Calculations on C6 Ta4 W1 Zr1 (P3m1) with TPSS (remark: doubtful: it includes the strain energy of another functional's geometry) yield a ΔEf of -0.6 eV/atom. Calculations on Cu1 Ru1 (R-3m) with DFT-PBEsol yield a ΔEf of 0.3 eV/atom. Calculations on Mg4 Se1 Te3 (Pm) with DFT-PBEsol yield a ΔEf of -0.9 eV/atom. With DFT-PBE, we obtain for Re1 Se1 Te1 (P63mc) (remark: doubtful: it includes the strain energy of another functional's geometry) a ΔEf of 0.2 eV/atom. Calculations on Cd2 Ge1 O6 W1 (R3) with LAK (remark: doubtful: it includes the strain energy of another functional's geometry) yield a ΔEf of -1.7 eV/atom. Calculations on Fe1 O6 Sr2 Ti1 (P4/mmm) with DFT-PBEsol yield a ΔEf of -2.7 eV/atom. With rSCAN, we obtain for In1 O4 P1 (Pnma) (remark: doubtful: it includes the strain energy of another functional's geometry) a ΔEf of -2.3 eV/atom. Calculations on PtAs2 (Pa-3) with DFT-PBEsol yield a ΔEf of -0.5 eV/atom. When it is measured, the formation enthalpy is -175.7 kJ/mol (powder, 298 K, torsion effusion decomposition pressures). Calculations on a 2D sheet of Cu1 In1 S2 with PBEsol+D3(BJ) yield a ΔEf of -0.1 eV/atom. Calculations on Fe1 Mg1 O3 (R-3) with rev-vdW-DF2 (remark: doubtful: it includes the strain energy of another functional's geometry) yield a ΔEf of -2.0 eV/atom. With PBE+D3(BJ), we obtain for F1 In1 Li1 N1 (R3m) a ΔEf of -1.1 eV/atom. With revPBE+D3(BJ), we obtain for Rb3K3Au2O2 (P-4m2) (remark: doubtful: it includes the strain energy of another functional's geometry) a ΔEf of -0.7 eV/atom. With PBE+D3, we obtain for As2 Ga1 In1 (C2) (C2 ordered phase) (remark: doubtful: it includes the strain energy of another functional's geometry) a ΔEf of -0.3 eV/atom. With PET-OMAD-S (machine-learned potential), we obtain for LiGa2As2 (Cmmm) a ΔEf of 0.0 eV/atom. With PBE+U, we obtain for Co1 Cs1 O2 Tl1 (Cccm) a ΔEf of -1.0 eV/atom. Calculations on PbO (Cmce) with SevenNet-l3i5 (machine-learned potential) (remark: doubtful: it includes the strain energy of another functional's geometry) yield a ΔEf of -1.1 eV/atom. When PbO (tetragonal alpha-PbO, P4/nmm) is measured, the formation enthalpy is -221 kJ/mol. With RPBE, we obtain for Mo2 Ta1 W1 (P2/m) a ΔEf of -0.1 eV/atom. Calculations on AlB2-type TaB2 (P6/mmm) with PET-OMat-S (machine-learned potential) yield a ΔEf of -0.6 eV/atom. In experiments on TaB2 (P6/mmm), the formation enthalpy is -209.2 kJ/mol (hexagonal, 298 K). Calculations on Cd1 O2 Se1 Ti1 (P4/mmm) with RPBE yield a ΔEf of -1.7 eV/atom. Calculations on Pt1 Se4 V1 (C2/m) with optB88-vdW (remark: doubtful: it includes the strain energy of another functional's geometry) yield a ΔEf of -0.5 eV/atom. Calculations on Ir1 Pt3 Si4 (Pm) with DFT (LDA) yield a ΔEf of -0.8 eV/atom. With rev-vdW-DF2, we obtain for TiTaSe2Te2 (P-6m2) a ΔEf of -0.7 eV/atom. Calculations on Ga1 N3 Sc1 Y1 (Cm) with DFT-PBEsol yield a ΔEf of -1.3 eV/atom. Calculations on Al8 Cu1 Ir2 Ni1 (C222) with WC (remark: doubtful: it includes the strain energy of another functional's geometry) yield a ΔEf of -0.5 eV/atom. With SevenNet-0 (machine-learned potential), we obtain for Ru6 Si4 Sr1 Zr1 (P6/mmm) a ΔEf of -0.5 eV/atom. Calculations on Co2 Ni1 Ru1 Si8 (Cmmm) with DFT (LDA) (remark: doubtful: it includes the strain energy of another functional's geometry) yield a ΔEf of -0.5 eV/atom. With DFT-PBEsol, we obtain for Ga1 O6 Sr2 V1 (P4/mmm) a ΔEf of -2.6 eV/atom. With DFT-PBEsol, we obtain for calcio-olivine (Ca2SiO4) a ΔEf of -3.2 eV/atom. In the lab, it shows a formation enthalpy of -2316.5 kJ/mol, or -3.4298 eV/atom (Ca-olivine, 298.15 K). With DFT-r2SCAN, we obtain for CaMn2Se4 (Fd-3m) (remark: doubtful: it includes the strain energy of another functional's geometry) a ΔEf of -1.0 eV/atom. Calculations on Te2 Ti1 (R3m) with rev-vdW-DF2 yield a ΔEf of -0.6 eV/atom. In experiments on Te2 Ti1 (P-3m1), the formation enthalpy is -50.9 kcal/mol. Calculations on TiZrS2Se2 (P3m1) with PBE+D3(BJ) yield a ΔEf of -1.4 eV/atom. With LAK, we obtain for Re1 Se4 W1 (P-6m2) (remark: doubtful: it includes the strain energy of another functional's geometry) a ΔEf of -0.3 eV/atom.